## CsSbO2 (space group C2/c)
DFT (r2SCAN) results
average of the 6 shortest interatomic distances from the Cs site: 3.215 Å

## tetragonal intermetallic Cu3Sn (space group I4/mmm, tetragonal)
vdW-DF-cx results
volume: 14.0 Å^3/atom
measured: Cu3Sn (Cmcm): volume = 14.29 Å³/atom (293 K, diffraction)